r²SCAN run on Fe2CoGa (P4/mmm, #123) finished: V/N = 12.2 Å³ per atom [experiment: Fe2CoGa (Fm-3m): volume = 11.99 Å³/atom (diffraction)]
r²SCAN run on Cs2CrI4 (P4/mmm, #123) finished: V/N = 53.2 Å³ per atom